Calculated properties

Formula & Symmetry & System & Theory & Remark & Result & measured \\
\hline
AlVTe$_4$ & - & sheet, +1.6% biaxial strain in its plane & PBEsol & - & net magnetic moment μ 0.2 Bohr magnetons per atom & - \\
TiTaAl6 & Cmmm & - & PBEsol & - & volume 16 Å³ per atom & - \\
Sr$_2$CuWSe$_6$ & Fm$\bar{3}$m & - & PBE & - & formation enthalpy -0.7 eV/atom & - \\
SrTi$_2$B$_2$O$_7$ & R32 & +3% uniaxial strain along [11-20], other dimensions held & LDA+U & - & net magnetic moment μ 0.2 Bohr magnetons per atom & - \\
HfWO$_5$ & Pmn2$_1$ & - & PBEsol & - & electron effective mass m* 0.67 mₑ & - \\
Ni & - & spins alternating (001) planes & PBE & - & ρ 9.006 g/cm^3; mean nearest-neighbour (NN) spacing 2.482 Å & Ni (Fm-3m): density = 8906 kg/m³ (293 K) \\
HfO2 & P42/nmc & -2% biaxial strain in the (110) plane & PBEsol & - & lattice parameter along the a axis 3.531 Å; unit-cell edge length c 5.028 Å; ρ 11.15 g/cm^3; mean nearest-neighbour (NN) spacing 2.058 Å; shortest Hf nearest-neighbour distance 2.058 Å; distance from Hf to its farthest first-shell neighbor 2.058 Å & unstrained HfO2 (phase not stated): density = 10 g/cm³ \\
RuCo2Si6 & P-3m1 & - & PBE & doubtful: it includes the strain energy of another functional's geometry & formation enthalpy -0.4 eV/atom & - \\
MgInAlO$_4$ & R3m & - & MACE-MPA-0 (machine-learned potential) & - & bulk modulus K 154 GPa & - \\
SnSe2 & - & sheet, +2.4% uniaxial strain in its plane, at right angles to a shortest lattice vector & HSE06@PBE & - & calculated bandgap energy 1.3 eV & - \\
Pt2Mo-type MoNi2 & Immm & +1% biaxial strain in the (001) plane & PBEsol & - & volume 12 Å³ per atom & - \\
Te$_2$P$_2$O$_9$ & Cc & +1.5% uniaxial strain along [100] & PBEsol & - & volume 13 Å³ per atom & unstrained Te2P2O9 (Cc): volume = 13.21 Å³/atom (298 K, diffraction) \\